First-principles data

According to optB88-vdW, hexagonal WMoS2Se2 [P-6m2] (at 8 gigapascals) has a calculated band gap of 0.55 eV. Experimentally, WMoS2Se2 (alloy, P63/mmc) has an optical gap of 1.74 eV (nanostructure, UV-Vis absorbance).